Calculations on MgAgAs-type ScAuSn with OFR2 yield a heat of formation of -0.8 eV atom⁻¹. Measurements on Mo (Im-3m) find a volume of 15.57 Å³/atom (diffraction). Calculations on Mo (Im-3m) with AM05 yield an atomic volume of 15 Å3/atom.